DFT results

## CuAu-type NaBi, (1 1 0) face, d$_{slab}$ = 12.2 Å
optB88-vdW results
specific surface energy: 0.40 J m⁻²

## intermetallic ThPd in Pnma, orthorhombic
r2SCAN+SOC results
calculated band gap: 0.00 eV

## ordered Ge$_{1.5}$Si$_{1.5}$N$_4$ in P$\bar{6}$, hexagonal
PBE results
unit-cell parameter a: 7.916 Å
lattice parameter c: 3.026 Å

## MgCdSe2 in Cm
PBEsol results
calculated band gap: 1.30 eV

## intermetallic In$_2$Bi in P6$_3$/mmc, hexagonal, neutral Bi vacancy, 36-atom simulation cell, In-rich chemical potentials
PET-OMAD-S (machine-learned potential) results
defect formation enthalpy ΔH$_f$: 0.71 eV

## wurtzite zinc(II) oxide in P6$_3$mc, hexagonal
PBE+D3(BJ) results
cell volume per atom: 12.2 Å³/atom
measured: volume = 11.80 Å³/atom (diffraction)

## CsGaRe2O6 in P4/mmm
WC results
remark: doubtful
density of states within about 0.4 eV of the Fermi energy: 0.505 states/eV per atom
spin polarisation of the electronic states near the Fermi level: -5.88 %
max. atomic spin moment m$_s$: 0.103 μ_B

## InBi (indium bismuthide) in P4/nmm, tetragonal
SevenNet-l3i5 (machine-learned potential) results
cell volume per atom: 31.4 Å³/atom
measured: volume = 29.88 Å³/atom (diffraction)

## CrSi$_2$ (chromium disilicide) in I4/mmm, tetragonal
r2SCAN results
density of states within about 0.4 eV of the Fermi energy: 0.099 states/eV per atom

## intermetallic RuCuAl$_2$ in P4/mmm, tetragonal
MACE-MPA-0 (machine-learned potential) results
cell volume per atom: 13.4 Å³/atom

## In$_3$P$_2$As in I$\bar{4}$m2, tetragonal, neutral As on the In site (next to 4 P), 30-atom cell, μ$_i$ = μ$_i$(pure element)
PET-OMat-S (machine-learned potential) results
defect formation enthalpy ΔH$_f$: 1.63 eV

## MoTaS$_2$Se$_2$ in P3m1, trigonal, substitutional Sb on the S site (next to 3 Ta), sublattice concentration 1/8
MACE-MPA-0 (machine-learned potential) results
remark: doubtful: it includes the strain energy of another functional's geometry
substitution energy: 1.87 eV

## rubidium palladium telluride Rb$_2$PdTe$_2$ in Immm, orthorhombic
LDA results
calculated lowest direct band-gap energy E$_{dir}$: 1.243 eV

## B2 potassium chloride
PBE results
cell volume per atom: 27.9 Å³/atom
measured: KCl (Fm-3m): volume = 31.15 Å³/atom (diffraction)

## Bi$_2$Te$_3$ (bismuth(III) telluride) in R$\bar{3}$m, rhombohedral, 2D form, 2 monolayers
HSEsol results
calculated lowest direct band-gap energy E$_{dir}$: 0.896 eV
measured: bulk Bi2Te3 (R-3m): smallest direct gap = 0.18 eV

## ordered ZrS$_{1.5}$Se$_{0.5}$ in P3m1, trigonal, substitutional As on the S site (site 2 of 3), sublattice concentration 1/12
MACE-MPA-0 (machine-learned potential) results
remark: doubtful: it includes the strain energy of another functional's geometry
substitution energy: 2.50 eV